Simulation summary

| Formula | Space group | Theory | Result | measured |
|---|---|---|---|---|
| SnSe2 | Fdd2 | HSE06 | theoretical E_g^dir 2.40 eV | SnSe2 (CdI2 type, P-3m1): smallest direct gap 1.97 eV (single crystal, 77 K, allowed direct transitions, optical absorption edge) |
| Na2VCl6 | R-3, #148 | HSE06 | theoretical E_g^dir 2.39 eV | - |
| Cs2SnTeS4 | I4/mcm, #140 | HSE06 | theoretical E_g^dir 2.41 eV | - |
| MgBe3Se4 | P-4m2 | HSE06 | theoretical E_g^dir 3.51 eV; theoretical band-gap energy (incl. SOC) 3.37 eV | - |
| Tl2Ge5S6 | P21 | HSE06 | theoretical E_g^dir 0.63 eV | - |
| MgZnSi2O6 | R3 | r²SCAN | theoretical E_g^dir 5.60 eV | - |
| GeSb2Se4 | R3m, #160 | HSE06 | theoretical E_g^dir 0.32 eV; theoretical band-gap energy (incl. SOC) 0.11 eV | - |
| CuNb3O8 | P21/c | HSE06 | theoretical E_g^dir 1.86 eV; theoretical band-gap energy (incl. SOC) 1.76 eV | smallest direct gap 1.45 eV (powder, optical absorption edge), band gap 1.3 eV (300 K) |
| CdZnPBr | Pna21 | HSE06 | theoretical E_g^dir 2.44 eV | - |
| Lu3GeV7WO24 | P1 | HSE06 | theoretical E_g^dir 2.59 eV; theoretical density 6.10 g/cc | - |
| Cs3SeS4 | P-1 | r²SCAN+rVV10 | theoretical E_g^dir 1.76 eV | - |
| CsTlTe | P2_1/m, #11 | HSE06 | theoretical E_g^dir 2.24 eV; theoretical band-gap energy (incl. SOC) 1.79 eV | - |
| BaCaCdGa2GeO8 | P3, #143 | HSE06 | theoretical E_g^dir 3.60 eV | - |
| Ba9Sb2Te6 | R-3 | HSE06 | theoretical E_g^dir 1.63 eV | - |
| Cu2MgSnTe4 | I-42m, #121 | HSE06 | theoretical E_g^dir 0.93 eV; theoretical band-gap energy (incl. SOC) 0.71 eV | - |
| chalcopyrite BeSiAs2 | I-42d | B3LYP | theoretical E_g^dir 2.36 eV; theoretical density 3.98 g/cc | - |